With PET-MAD-S 1.6 (machine-learned potential), we obtain for rhombohedral AlBP$_2$ (R3m) (constrained to the AlBAs$_2$ lattice) a modulus of rigidity (Hill average) of 62.61 GPa, a VRH Young's modulus of 140.4 GPa, an elastic modulus C$_{11}$ of 138.4 GPa, an elastic modulus C$_{12}$ of 20.55 GPa, an elastic modulus C$_{13}$ of 13.04 GPa and an elastic modulus C$_{33}$ of 189.8 GPa. Calculations on tetragonal Al$_2$InN$_4$Sc (P4/mmm) with DFT (PBEsol) yield a calculated direct band gap of 2.096 eV. Calculations on tetragonal GeTa$_2$ (I4/mmm) (constrained to the Ta$_2$Sn lattice) with PBEsol+SOC yield a calculated energy band gap of 0.00 eV. Experimentally, unstrained GeTa2 (phase not stated) has a band gap of 0 eV (a metal, no gap). With HSE06+D3, we obtain for P2TeSe8 (C2/m) (on the lattice of P2TeS8) a calculated energy band gap of 0.78 eV. Calculations on TaMoN2 (Pmma) with HSE06 hybrid DFT (remark: without LO-TO splitting) yield a highest Γ-point phonon frequency of 673 cm⁻¹. With DFT (PBEsol), we obtain for Co4Ni (Immm) (+1.6% biaxial strain in the (100) plane, other dimensions held) a density of states within about 0.2 eV of the Fermi energy of 1.140 states/eV per atom, a near-E$_F$ spin polarization of -73.68 %, a highest spin moment of any atom of 1.656 μ_B, an E(ε) − E(0) of 8.735 meV/atom and an avg. in-plane stress (+ = tension) of 8.266 GPa. With DFT-LDA, we obtain for trigonal AlAs$_2$Ga$_2$P (P3m1) a calculated direct band gap of 0.639 eV. Calculations on tetragonal Co$_2$Gd$_3$Zn (P4/mmm) (constrained to the Lu$_3$Co$_2$Zn lattice) with DFT (PBEsol) yield a density of states within about 0.2 eV of the Fermi energy of 0.698 states/eV per atom, a near-E$_F$ spin polarization of 9.16 %, a modulus of rigidity (Hill average) of 36.26 GPa, a VRH Young's modulus of 98.18 GPa, an elastic modulus C$_{11}$ of 163.7 GPa and an elastic modulus C$_{12}$ of 93.90 GPa. With rVV10, we obtain for trigonal SZn (P3m1) a ΔH$_f$ of -0.92 eV per atom. In experiments on SZn (zinc blende, F-43m), the formation enthalpy is -203 kJ/mol (298 K). With DFT (PBEsol), we obtain for orthorhombic AsCo$_2$InP (Fmm2) (constrained to the MgCo$_2$AsP lattice) a mean distance to the closest neighbouring atom of 2.329 angstrom and an In-site bond length averaged over the 16 nearest neighbours of 2.977 angstrom. Calculations on monoclinic C$_6$H$_8$O$_2$ (C2/c) with rVV10 (remark: without LO-TO splitting) yield a highest Γ-point phonon frequency of 3109 cm⁻¹. With r2SCAN+rVV10, we obtain for rhombohedral AlCr$_2$O$_6$Y (R3) (R3 atomic arrangement with 62% mixed pairs) (remark: not the ground state) a highest spin moment of any atom of 2.587 μ_B and a relative energy taking the R3 atomic ordering with 100% unlike-species pairs as zero of -2.207 meV/atom. Calculations on hexagonal BaCF$_2$MnO$_3$ (P6$_3$/m) (ferromagnetic) with LDA+U yield a highest spin moment of any atom of 4.502 μ_B. Calculations on Li4RhO4 (I4/m) with r2SCAN meta-GGA (remark: doubtful) yield a hole effective mass (harmonic mean over directions) of 1.303 mₑ. Calculations on tetragonal AuCaP (I$\bar{4}$m2) with PET-OMat-S (machine-learned potential) yield an atomic volume of 21.7 Å3/atom. When AuCaP (P63/mmc) is measured, the volume is 20.47 Å³/atom (diffraction). Calculations on monoclinic NaPb$_2$S$_4$Y (P2/m) with HSE06 hybrid DFT yield a calculated energy band gap of 1.92 eV. With HSE06 hybrid DFT, we obtain for Al2Se3S2 (Cm) (+1% uniaxial strain along [010]) a calculated energy band gap of 2.74 eV. With r2SCAN meta-GGA, we obtain for orthorhombic PbRb$_2$Sb$_2$ (Ibam) a Θ$_D$ (elastic) of 98.59 K. With r2SCAN meta-GGA, we obtain for trigonal Ca$_2$F$_2$Te (P$\bar{3}$m1) (-1.5% biaxial strain parallel to (11$\bar{2}$0), zero out-of-plane strain) a CBM effective mass of 0.56 mₑ. Calculations on CaCoSn2 (P4/nmm) (at 6 GPa) with HSE06 hybrid DFT yield a density of states within about 0.2 eV of the Fermi energy of 0.423 states/eV per atom. Calculations on Ba5Se2S2Te (Immm) with PET-OMat-S (machine-learned potential) yield a ΔH$_f$ of -1.98 eV per atom. Calculations on tetragonal Cu$_4$Ti$_3$ (I4/mmm) (+1.2% equibiaxial strain in (001)) with DFT (PBEsol) yield a magnetic moment per atom of 0.05 μB per atom. Calculations on wolframite-type MgO$_4$W (P2/c) (-1% [010] uniaxial strain) with HSE06 hybrid DFT yield a distance from W to its farthest first-shell neighbor of 2.119 angstrom and a mean transverse strain ε$_{trans}$ of 0.289 %. Calculations on cubic F$_6$HfTi (Fm$\bar{3}$m) with TPSS yield a density of states within about 0.2 eV of the Fermi energy of 0.752 states/eV per atom, a near-E$_F$ spin polarization of 100 % and a highest spin moment of any atom of 1.593 μ_B.